First-principles data

SevenNet-0 (machine-learned potential) gives BaLaFeAsO6 (Cm) a volume of 12.9 Å³ per atom.

DFT-PBEsol predicts that SrLu2HfO6 (R-3) has a volume of 14.7 Å³ per atom.

DFT (r2SCAN) predicts that Ta3TiCr2Pt2 (I4mm) has a volume of 15.4 Å³ per atom.

DFT (r2SCAN) predicts that Nb4GaO8 (F-43m) has a volume of 11.9 Å³ per atom.

DFT-PBEsol gives C11b U2Mo a volume of 18.2 Å³ per atom.

DFT (LDA) gives Heusler TaCo2Al a volume of 12.4 Å³ per atom.

DFT-PBEsol predicts that ZrIr2Si (Cmcm) (-1.5% biaxial strain in the (010) plane) has a volume of 15.1 Å³ per atom.

EAM (force field) predicts that PdCu4Ag (F-43m) has a volume of 13.5 Å³ per atom.

DFT-PBEsol predicts that V4TiC5 (R-3m) (at 6 GPa) has a volume of 8.8 Å³ per atom.

DFT (r2SCAN) gives Pt5Ag4 (I4/mmm) a volume of 16.0 Å³ per atom.

SevenNet-l3i5 (machine-learned potential) gives In2CoAu3Sn3 (P3m1) (remark: not the ground state; doubtful: it relaxed to a cell whose proportions differ from the given one's by over 8%) a volume of 23.5 Å³ per atom.

DFT (LDA) gives Sr2CaAl7 (P-4m2) a volume of 23.2 Å³ per atom.

r2SCAN+rVV10 predicts that Ge8SiC7 (P3m1) (at 2 GPa) has a volume of 13.2 Å³ per atom.

In experiments on unstrained NiAs (P63/mmc), the volume is 14.07 Å³/atom (diffraction). DFT (r2SCAN) predicts that nickeline (nickel arsenide) (P63/mmc) (biaxial ε∥ = -1.5%, (10-10) plane) has a volume of 13.9 Å³ per atom.

DFT (r2SCAN) gives Ga2Al2NAs3 (P3m1) a volume of 19.4 Å³ per atom.

DFT (r2SCAN) predicts that NbMoPtAl5 (Pmm2) has a volume of 15.3 Å³ per atom.